[LDA] Si2C (P3m1), P = 4 GPa: theoretical VBM–CBM gap = 0.00 eV
[vdW-DF2] ordered Sc0.25Al0.75N (Cm), +2% (100) biaxial strain: theoretical VBM–CBM gap = 3.59 eV
[PBE] Ba6GeN2Te (P-6m2), -0.5% (0001) biaxial strain: theoretical VBM–CBM gap = 0.19 eV
[r2SCAN] Al (Im-3m): theoretical VBM–CBM gap = 0.00 eV; vs expt.: Al (phase not stated): band gap = 0 eV (a metal, no gap)
[HSE06] Hf2CaPbO6 (P4/mmm): theoretical VBM–CBM gap = 4.27 eV
[PBE] WO3 (P-421m): theoretical VBM–CBM gap = 1.17 eV; vs expt.: WO3 (P21/c): band gap = 2.7 eV
[HSE06@PBE] cubic Y2O3: theoretical VBM–CBM gap = 5.70 eV; vs expt.: band gap = 5.5 eV (bixbyite)
[r2SCANh] Ga2SbB3N6 (R3), P = 3 GPa: theoretical VBM–CBM gap = 2.85 eV
[PBE+D3] ordered Si0.5Ge2.5N4 (Pm): theoretical VBM–CBM gap = 2.66 eV
[GW (G0W0 from LDA)] HfO2 (P42/nmc), +1.5% biaxial strain in the (001) plane, other dimensions held: theoretical VBM–CBM gap = 6.26 eV; vs expt.: unstrained HfO2 (phase not stated): band gap = 6.0 eV
[PBE+D3(BJ)] corderoite (Hg3S2Cl2), P = 4 GPa: theoretical VBM–CBM gap = 1.73 eV; vs expt.: Hg3S2Cl2 (I213) at ambient pressure: band gap = 2.56 eV (indirect)
[PBE+D3] Au4In3Sn (Pmm2), -3.6% uniaxial strain along [001], other dimensions held: theoretical VBM–CBM gap = 0.00 eV
[PBE] antifluorite Li2S (Fm-3m): theoretical VBM–CBM gap = 3.40 eV
[LDA (VWN)] BiSnSbSe4, isolated sheet: theoretical VBM–CBM gap = 0.43 eV
[PBEsol] ordered PbZr0.5Ti0.5O3 (Amm2), +2% [100] uniaxial strain, lateral dimensions fixed: theoretical VBM–CBM gap = 2.20 eV
[LDA (VWN)] SnPb (P2/c): theoretical VBM–CBM gap = 0.00 eV
[PBEsol] CrO2 (P42nm) (remark: not the ground state): theoretical VBM–CBM gap = 0.00 eV
[PBEsol] Cd7Si (P4/mmm): theoretical VBM–CBM gap = 0.00 eV
[SCAN] anatase TiO2: theoretical VBM–CBM gap = 2.54 eV; vs expt.: band gap = 3.2 eV (anatase, bulk)
[r2SCAN] Sn4Ge2Se3Te3 (P2/m): theoretical VBM–CBM gap = 0.00 eV
[r2SCAN+rVV10] InGaNBi (P3m1), [11-20], [1-100] shear strain component = +3.38%: theoretical VBM–CBM gap = 0.00 eV
[HSE06@PBE] ordered Sn0.5Ge0.5Se (Pmc21), (001) in-plane biaxial strain of +1.5%, no out-of-plane cell relaxation: theoretical VBM–CBM gap = 1.11 eV
[HSE06] HfTi3O8 (Cmmm): theoretical VBM–CBM gap = 3.45 eV
[HSE06@PBE] alpha-quartz SiO2, +2% (0001) biaxial strain: theoretical VBM–CBM gap = 7.56 eV; vs expt.: unstrained SiO2 (quartz, P3121): band gap = 9.0 eV (approximate)